DFT results

compound & space group & case & theory & result & measured \\
\hline
AgNCO & Cmcm & (100) biaxial strain, ε = -1% & MACE-MPA-0+D3(BJ) (machine-learned potential) & energy relative to the unstrained structure 0.701 meV atom⁻¹; mean biaxial stress (tension positive) -0.730 GPa & - \\
HgNO$_{2}$ & P2$_{1}$/c & - & rVV10 & V/N 17.1 Å³/atom & - \\
RbC2O2 & C2/m & - & DFT-LDA & relative permittivity ε$_{r}$ (electronic contribution, averaged over directions) 2.687; orientationally averaged refractive index in the long-wavelength limit 1.639 & - \\
monoclinic ZrO$_{2}$ & P2$_{1}$/c & - & r²SCAN & D$_{calc}$ 5.778 g/cm³; average nearest-neighbor distance 2.087 Å; unit cell dimension a 5.154 Å; cell length b 5.226 Å; c lattice constant 5.331 Å; β angle of the conventional unit cell 99.41 degrees & density = 5.73 g/cm³ (monoclinic, free from Hf), a = 5.147, b = 5.204, c = 5.313 Å (X-ray powder diffraction, on the paper's own axes) \\